Computed values

DFT-PBE gives CaMnN2 in #194 (spins alternating (0001) planes) a magnetic moment of 0.00 μB per atom.
Measurements on SnO2 (P42/mnm) find a volume of 11.91 Å³/atom (diffraction). rigid-ion Morse (force field) predicts that SnO2 in #5 has a volume of 31.9 Å³ per atom.